Calculations on Li3V2O5 [C2/c] with r²SCAN+U yield a calculated band gap of 0.75 eV.
With DFT (r2SCAN), we obtain for BBe2LiO4 [Pmn21, no. 31] a shear modulus μ of 141 GPa and an E of 342 GPa.
With DFT (r2SCAN), we obtain for Co3Ge3H2Zr3 [P-62m, no. 189] a ρ_calc of 7.89 g cm⁻³, an energy above the lowest-energy combination of other phases of 0 meV per atom, a cohesive energy (E_coh) of 4.90 eV per atom and a density of states at the Fermi energy of 0.33 per eV per atom.
With DFT-PBE, we obtain for GdLiS2 [R-3m, no. 166] an average volume per atom of 21.0 Å³ per atom.
With DFT (r2SCAN), we obtain for Mn3Al2Si4 [C2] a ρ_calc of 5.12 g cm⁻³, an energy above the lowest-energy combination of other phases of 69 meV per atom, a cohesive energy (E_coh) of 4.17 eV per atom and a density of states at the Fermi energy of 0.13 per eV per atom.
With DD-r²SCANH with spin-orbit coupling, we obtain for Ac3K2Se6Tl [P-3m1, no. 164] a calculated band gap of 3.39 eV.
Calculations on FeHf9Re4 [P63/mmc, no. 194] with DFT (r2SCAN) (remark: the magnetic order is undecided) yield a largest atomic magnetic moment of 0.32 μ_B, a magnetic polarization J of 0.00 T, an unsigned degree of spin polarisation at E_F of 0.0 % and a lowest energy among non-FM spin configurations, referenced to FM of 0.0 meV per magnetic atom.
With hybrid DFT (HSE06), we obtain for Pd2PtS6 [P21/c, no. 14] a calculated minimum direct energy gap of 2.01 eV.
Calculations on NbTaTi [Pnma, no. 62] with DFT (r2SCAN) yield a ρ_calc of 10.04 g cm⁻³, an energy above the lowest-energy combination of other phases of 48 meV per atom, a cohesive energy (E_coh) of 6.31 eV per atom and a density of states at the Fermi energy of 1.42 per eV per atom.
With HSE06+D3, we obtain for Mg2SeTe [I-42d, no. 122] an average volume per atom of 28.4 Å³ per atom.
Calculations on AsCsK2O4 [I-42m, no. 121] with hybrid DFT (HSE06) yield a net magnetization of 0.00 μB per atom.
Calculations on Ba2CoF6 [I4/mmm, no. 139] with DFT (r2SCAN) yield a ρ_calc of 5.49 g cm⁻³ and a cohesive energy (E_coh) of 5.10 eV per atom.
With DFT (r2SCAN), we obtain for LiAlS2 [I-42d] a ΔE_f of -1.48 eV per atom.
Calculations on VZn3 [Pm-3m, no. 221] (no spin) with DFT (r2SCAN) yield a ρ_calc of 7.60 g cm⁻³, a cohesive energy (E_coh) of 2.35 eV per atom and a density of states at the Fermi energy of 0.45 per eV per atom.
Calculations on LaMn2Pt3 [P6/mmm, no. 191] with DFT (r2SCAN) yield a net magnetization of 1.40 μB per atom.
With DFT (r2SCAN), we obtain for Ba2BiO6Y [I4/m, no. 87] an average volume per atom of 15.9 Å³ per atom. Experiment gives Ba2BiO6Y (Fm-3m) a volume of 15.73 Å³/atom (diffraction).
Calculations on CoGeMg [P4/nmm, no. 129] with r²SCAN+rVV10 (remark: the magnetic order is undecided) yield a largest atomic magnetic moment of 0.23 μ_B, a magnetic polarization J of 0.00 T, an unsigned degree of spin polarisation at E_F of 0.0 % and a lowest energy among non-FM spin configurations, referenced to FM of -0.1 meV per magnetic atom.
With G₀W₀@r²SCAN, we obtain for scheelite lutetium niobate a smallest direct quasiparticle gap from G0W0 on top of r2SCAN of 5.94 eV and an energy difference between the lowest direct and fundamental quasiparticle gaps (G₀W₀, r²SCAN starting point) of 0.10 eV.
Calculations on BiNa2Sb [P4/mmm, no. 123] with r²SCAN+rVV10 yield an average volume per atom of 26.6 Å³ per atom.
Calculations on FeO8RbSe2 [P-3, no. 147] with r²SCAN+U yield a net magnetization of 0.00 μB per atom.
Calculations on Cu4Pd3 [R-3m, no. 166] with DFT (r2SCAN) yield a shear modulus μ of 33 GPa and an E of 93 GPa.
Calculations on F2O7Te2V2 [P-1, no. 2] with constrained RPA (on PBEsol's bands without spin) yield a frontier d-band interaction-to-bandwidth ratio U/W (cRPA) of 4.46 and an on-site Coulomb repulsion U in the frontier d bands from constrained RPA of 2.5 eV.
With r²SCAN+D4, we obtain for S2O6I4Cl4 [P-1] a ΔE_f of -0.63 eV per atom.
With DFT (r2SCAN), we obtain for vanadium oxytrifluoride (VOF3) [I-4, no. 82] a ΔE_f of -2.86 eV per atom.
With hybrid DFT (HSE06), we obtain for CaH(BH4) [P3m1] a calculated minimum direct energy gap of 5.31 eV.
With r²SCAN+U, we obtain for K2Mn3O17V8 [C2, no. 5] (remark: the magnetic order is undecided) a largest atomic magnetic moment of 4.01 μ_B, a magnetic polarization J of 0.41 T and a lowest energy among non-FM spin configurations, referenced to FM of -2 meV per magnetic atom.
Calculations on Br2GdO4Tc [I-4m2, no. 119] with r²SCAN+rVV10 yield a ρ_calc of 4.44 g cm⁻³, an energy above the lowest-energy combination of other phases of -60 meV per atom and a cohesive energy (E_coh) of 5.16 eV per atom.
Calculations on Y2C electride [R-3m] with DFT-PBE yield a ΔE_f of -0.31 eV per atom.
With hybrid DFT (HSE06), we obtain for I6LaY3 [Cm, no. 8] a calculated band gap of 0.83 eV.
With DFT-PBEsol, we obtain for lithium cuprate (Li2CuO2) [C2/m, no. 12] a frontier d-band width W of 1.13 eV, a largest hopping integral in the frontier d bands of 0.118 eV and a frontier d-level spread of 0.00 eV.
With r²SCAN+U, we obtain for SrMnHf2O6 [Pmc21] a calculated minimum direct energy gap of 4.42 eV.
Calculations on IrMgO6Sr2 [C2/m, no. 12] with DFT (r2SCAN) yield a calculated band gap of 0.37 eV.